Ba3In2As3P (C2), at 2 GPa
functional: HSE06
calculated E_gap: 1.55 eV

monoclinic HfCl2I2 (P2/c, monoclinic)
functional: LDA
calculated E_gap: 2.42 eV

tetragonal SrLa2Hg3 intermetallic (P4/mmm, tetragonal), +4.5% shear deformation between [100] and [001]
functional: HSE06
calculated E_gap: 0.00 eV

trigonal Pt3Li2 intermetallic (P-3m1, trigonal)
functional: HSE06
calculated E_gap: 0.00 eV

tetragonal CuBS2 (I-42d, tetragonal), (100)-plane biaxial strain: +1.5%
functional: HSE06
calculated E_gap: 2.90 eV
experiment: CuBS2 (I-42d): optical gap = 3.61 eV (at an unstated temperature, by diffuse reflectance, on a powder)

hexagonal TaRuCo intermetallic (P6_3/mmc, hexagonal)
functional: SG4
calculated E_gap: 0.00 eV

TaAsO5 (P4/nmm), -3.6% uniaxial strain along [110]
functional: DSH
calculated E_gap: 7.03 eV

L12 Pd3Sn (Pm-3m, cubic), (111)-plane biaxial strain: +1.5%
functional: HSE06
calculated E_gap: 0.00 eV

orthorhombic CaLaRuNi intermetallic (Amm2, orthorhombic)
functional: r²SCAN+rVV10
calculated E_gap: 0.00 eV

tetragonal CaMgAu2Sn intermetallic (I-4m2, tetragonal), lattice parameters set to SrMgAu2Sn values
functional: HISS
calculated E_gap: 0.00 eV

monoclinic CaClBr (P2_1/m, monoclinic)
functional: RS-DDH
calculated E_gap: 7.53 eV

rhombohedral CdHg2Zn2S5 (cadmium mercury zinc sulfide) (R3m, rhombohedral)
functional: mTASK
calculated E_gap: 1.48 eV

monoclinic Cd2Zn2Se3Te (Cm, monoclinic)
functional: HSE06
calculated E_gap: 1.70 eV

hexagonal-diamond Ge (P63/mmc), +2.4% biaxial strain in the (0001) plane
functional: r²SCANh
remark: doubtful: the run may have ended in a false, metastable or unconverged electronic or spin state
calculated E_gap: 0.00 eV

tetragonal Ca2RuZnO6 (calcium ruthenium zinc oxide) (I4/m, tetragonal), lattice parameters set to Sr2RuZnO6 values
functional: HSE06
remark: doubtful
calculated E_gap: 0.81 eV

AgTlSe2 (C2/m)
functional: HSE06
calculated E_gap: 0.00 eV
experiment: AgTlSe2 (phase not stated): band gap = 0.72 eV

cubic MgHfPtZn intermetallic (F-43m, cubic)
functional: HSE12s
calculated E_gap: 0.00 eV

tetragonal Sr4GeTe5 (I4/mmm, tetragonal)
functional: evGW0@r²SCAN
calculated E_gap: 1.60 eV

orthorhombic BaSrO4 (barium strontium oxide) (Amm2, orthorhombic)
functional: HSE06
calculated E_gap: 4.09 eV

trigonal Rh2In3 intermetallic (P-3m1, trigonal), under uniaxial strain of -2.4% in the [0001] direction
functional: HSE06
calculated E_gap: 0.00 eV

trigonal Ga2AlP2As (P-3m1, trigonal), at 6 gigapascals
functional: HSE06
calculated E_gap: 0.00 eV

cubic Ti6Nb2CN (Fm-3m, cubic)
functional: HSE06
calculated E_gap: 0.00 eV

monoclinic CdZn3Se2Te2 (Pm, monoclinic), (010)-plane biaxial strain: -1.2%
functional: DD-r²SCANH
calculated E_gap: 1.84 eV

orthorhombic Al3PAsSb (C222, orthorhombic), under uniaxial strain of -3% in the [010] direction
functional: WC
calculated E_gap: 0.91 eV

hexagonal YSH (P6_3/mmc, hexagonal), (11-20)-plane biaxial strain: +1%
functional: SCAN+rVV10
calculated E_gap: 2.46 eV

triclinic NaAlSnTeSe3 (P1, triclinic)
functional: HSE06
calculated E_gap: 2.71 eV

orthorhombic BaSrCdF6 (barium strontium cadmium fluoride) (Imm2, orthorhombic)
functional: DD-RSH-CAM
calculated E_gap: 10.71 eV

monoclinic La6AsP2Sb3 (C2/m, monoclinic)
functional: HISS
calculated E_gap: 0.00 eV

orthorhombic chlorotrifluoromethane (Cmc2_1, orthorhombic), at 4 gigapascals
functional: HSE06+D3
calculated E_gap: 8.80 eV

rhombohedral In2Al5As4Bi3 (R3m, rhombohedral)
functional: WC
calculated E_gap: 0.00 eV

monoclinic TeBr3 (Cm, monoclinic), at 0.5 gigapascals
functional: HSE06+D3
calculated E_gap: 2.92 eV

trigonal InAlP2 (indium aluminum phosphide) (P3m1, trigonal), at 2 gigapascals
functional: DD-r²SCANH
calculated E_gap: 2.29 eV
experiment: Al0.5In0.5P (alloy, F-43m): smallest direct gap = 2.61 eV (film, 6e+17 carriers per cm³, p-type cladding layer in laser structure, photoreflectance)